DFT results

Fe5Mn3 [I4/mmm] was studied in MACE-MPA-0 (machine-learned potential) (remark: without LO-TO splitting), where its highest-frequency Γ mode without LO–TO splitting equals 216 cm^-1. ZrTi2GeO8 [Cm] (at 10 GPa) was studied in rigid-ion Morse (force field), where its cell volume per atom equals 11.3 Å^3/atom. La3Ru2Sn3 [C2/m] was studied in r2SCAN, where its Debye characteristic temperature from elastic data equals 234.2 K. In4Sb [P-3m1] was studied in TM, where its DOS within ~0.2 eV of EF equals 0.504 states/eV per atom. Within PET-MAD-S 1.6 (machine-learned potential), ordered Ge0.2Si0.8 [I4_1/amd] is found to have a VRH shear modulus G of 53.04 GPa, a Young's modulus E in the Hill approximation of 131.4 GPa, an elastic tensor component C11 of 162.8 GPa, an elastic tensor component C12 of 31.74 GPa, an elastic tensor component C13 of 57.87 GPa and an elastic tensor component C33 of 135.0 GPa. In experiments on Ge0.2Si0.8 (alloy, Fd-3m), the Young's modulus is 141 GPa (polycrystal, n-type, spark plasma sintered, nanoindentation). Within PBEsol, MnCo3Al2 [P-3m1] (+3% strain applied along the [0001] axis) is found to have a DOS within ~0.4 eV of EF of 0.636 states/eV per atom, a spin polarization near the Fermi level of 52.25 %, a max. atomic spin moment ms of 2.712 μ_B, a strain energy per atom of 10.68 meV/atom and a σ_uniaxial (tensile > 0) of 9.827 GPa. WCoNi6 [P4/mmm] was studied in EAM (force field), where its bulk modulus equals 197 GPa. Within B3LYP, β-GaSe [P63/mmc] (+1% uniaxial strain along [0001]) is found to have a calculated minimum direct band gap of 2.278 eV and a median optical transition energy E_med of 5.934 eV. In experiments on unstrained GaSe (P63/mmc), the smallest direct gap is 1.97 eV (powder, diffuse reflectance). Within HSE06, Hg3Zn4Te7 [R3m] (R3m order with 14% unlike pairs) (remark: doubtful: it includes the strain energy of another functional's geometry) is found to have an energy relative to the R3m ordering with 43% unlike pairs of 0.686 meV/atom. Within PBEsol, AuInS2 [P4_2/m] (ε_biax = +0.5% in the (001) plane) (remark: doubtful: it relaxed to a cell whose proportions differ from the given one's by over 8%) is found to have a directional harmonic mean hole mass ⟨1/mh*⟩⁻¹ of 0.965 mₑ, a strain energy per atom of -0.001 meV/atom and an average in-plane stress (tensile positive) of 0.053 GPa. Within v2-sregTM, EuZnSbF [P4/nmm] (+1.5% shear strain between [001] and [100]) is found to have a DOS within ~0.2 eV of EF of 2.132 states/eV per atom, a spin polarization near the Fermi level of 98.82 % and a max. atomic spin moment ms of 6.554 μ_B. Within PBEsol+SOC, Co4Rh [I4/m] is found to have a DOS within ~0.2 eV of EF of 1.325 states/eV per atom, a max. atomic spin moment ms of 1.697 μ_B and a largest orbital moment magnitude on any atom of 0.075 μ_B. ordered Ga0.4Al0.6P [R3m] (+3.6% strain applied along the [11-20] axis) was studied in r2SCAN, where its strain averaged over the two transverse directions equals -0.855 %. COTe [R3m] was studied in HSE06+BSE, where its binding energy Eb of the lowest-energy direct exciton equals 2.812 eV and its optical gap (lowest bright exciton) equals 3.289 eV. Within LDA, Fe4CoAl5 [P4/mmm] is found to have a net magnetization of 0.22 Bohr magnetons per atom. N [P4_2/mnm] was studied in OFR2 (remark: doubtful: it includes the strain energy of another functional's geometry), where its energy difference ΔE with respect to the P63/mmc phase equals -8.65 meV/atom. RuSb [Pnma] (ε_biax = +1.6% in the (010) plane) was studied in revTPSS, where its DOS within ~0.2 eV of EF equals 0.874 states/eV per atom. Within LDA, GeBi2Se2Te2 [R-3m] is found to have a bulk modulus of 54 GPa. SrTl2MoWO8 [R3m] was studied in GAM, where its directional harmonic mean hole mass ⟨1/mh*⟩⁻¹ equals 1.295 mₑ. Within LDA, MgCdZnSnS4 [I-4] is found to have a calculated band gap of 1.03 eV. Mo2GaC [R-3m] was studied in r²SCAN+SOC, where its DOS within ~0.2 eV of EF equals 0.953 states/eV per atom and its ⟨vF⟩ equals 3.697 10⁵ m/s. Si8Ge3C3Sn2 [Pm] (at a pressure of 1.5 GPa) was studied in r2SCAN, where its cell volume per atom equals 17.7 Å^3/atom. Within optB88-vdW, Fe2Ir [C2/m] is found to have a net magnetization of 1.54 Bohr magnetons per atom. Hg7Se5Te2 [R3m] (ε_biax = -0.75% in the (0001) plane) was studied in r2SCAN, where its a equals 4.426 Å, its unit-cell edge length c equals 76.93 Å, its crystallographic density Dx equals 7.841 g/cm^3, its mean NN distance equals 2.694 Å, its shortest center-to-vertex distance in the Te coordination polyhedron equals 2.793 Å and its d_max from Te to its first coordination shell equals 2.836 Å.